Calculated properties

Task: estimate the BLYP result for double perovskite NbYBa2O6.
Answer: volume 16.0 Å³/atom
Experiment gives it a volume of 14.99 Å³/atom (diffraction).

Q: What does r²SCAN+D3(BJ) give for t-Se (external pressure of 2 GPa)?
A: The change in volume is -9.586 %.

Task: estimate the r²SCAN result for In2AlN3 (space group Immm) (on the lattice of Sc2AlN3).
Answer: transverse speed of sound in a polycrystal 4.516 km/s and elastic Debye temperature 684.4 K

Task: estimate the PET-OMat-S (machine-learned potential) result for Mn5Nb5Si6 (space group P31m, No. 157).
Answer: shear modulus (Hill average) 82.77 GPa, Young's modulus (Hill average) 211.3 GPa, elastic constant C11 274.8 GPa, elastic constant C12 114.7 GPa, elastic constant C13 86.00 GPa and elastic constant C33 295.0 GPa